Formula	Symmetry	Theory	Calculated VBM–CBM gap [eV]	lab value
ordered Cd₀.₅Hg₀.₅Se₀.₅Te₀.₅	P3m1	DFT-LDA	0.0	-
sulvanite-type Cu₃TaS₄	-	TPSS	2.0	band gap = 2.83 eV (powder, optical spectroscopy)